Zr5MnBi3 (P-62m) / r2SCAN / volume: 22.3 Å³ per atom
intermetallic Zr3Pt3ZnAl2 (Amm2) / r2SCAN / volume: 17.6 Å³ per atom
TlGdW2O8 (P-3m1) / r2SCAN / volume: 19.9 Å³ per atom
C7H7NO3S (P-1) / r2SCAN+rVV10 / volume: 9.6 Å³ per atom [lab value: volume 10.10 Å³/atom (120 K, diffraction)]
MgAsSe3 (R-3) / r2SCAN+rVV10 / volume: 24.8 Å³ per atom
CrMnP (Pnma) / r2SCAN / volume: 12.0 Å³ per atom
Cs2Sr(N3)4 (Cmcm) / r2SCAN / volume: 18.2 Å³ per atom [lab value: volume 18.13 Å³/atom (diffraction)]
palladium silicide (Pd31Si12) (P321) / r2SCAN / volume: 14.2 Å³ per atom
La6As2Te3Se (C2/m) / r2SCAN+rVV10 / volume: 31.3 Å³ per atom
potassium yttrium scandium selenide (K4Y3ScSe8) (R-3m) / r2SCAN+rVV10 / volume: 27.9 Å³ per atom
intermetallic TmNiGa (Pnma) / r2SCAN / volume: 17.0 Å³ per atom
ordered Ag7Sn0.5Ge0.5 (Amm2) / r2SCAN / volume: 17.8 Å³ per atom
Au2NiAl (P4/mmm) / r2SCAN / volume: 14.7 Å³ per atom
intermetallic Mg14TiCu (Amm2) / r2SCAN / volume: 21.2 Å³ per atom
sodium holmium tin sulfide (Na3Ho3SnS8) (R-3m) / r2SCAN / volume: 23.5 Å³ per atom
Zr3PdN (Cmcm) / r2SCAN / volume: 17.1 Å³ per atom
K2SnB2O6 (R-3m) / r2SCAN / volume: 12.5 Å³ per atom
lanthanum nickel platinum phosphide (La2NiPt3P4) (P-4m2) / r2SCAN / volume: 17.5 Å³ per atom
intermetallic Pt5Zn2Al (Pbam) / r2SCAN / volume: 14.5 Å³ per atom
intermetallic ZrPd9Ag2 (P4/mmm) / r2SCAN / volume: 15.7 Å³ per atom
lithium palladium boride (Li2Pd3B) (P4332) / r2SCAN / volume: 12.9 Å³ per atom [lab value: volume 12.83 Å³/atom (diffraction)]
intermetallic CaTa2Rh3 (P4/mmm) / r2SCAN / volume: 17.7 Å³ per atom
Sn6TeSe5 (C2/m) / r2SCAN+rVV10 / volume: 27.6 Å³ per atom
yttrium iron indium germanide (Y4Fe2InGe4) (C2/m) / r2SCAN / volume: 20.4 Å³ per atom
lanthanum copper antimonide (LaCuSb) (P63/mmc) / r2SCAN / volume: 24.9 Å³ per atom
LaCu(SO4)2 (P-3m1) / r2SCAN / volume: 13.6 Å³ per atom
palladium titanium selenide (PdTi2Se6) (C2/m) / r2SCAN+rVV10 / volume: 21.9 Å³ per atom
Zr6Rh7Ga16 (Fm-3m) / r2SCAN / volume: 16.1 Å³ per atom
Zr3Cu2Al7 (R-3m) / r2SCAN / volume: 16.4 Å³ per atom
Mn6O5F7 (P1) / r2SCAN+U / volume: 11.2 Å³ per atom
YRhBi (Pnma) / r2SCAN / volume: 22.4 Å³ per atom
gold zirconium nitride (AuZr4N3) (P63/mmc) / r2SCAN / volume: 14.2 Å³ per atom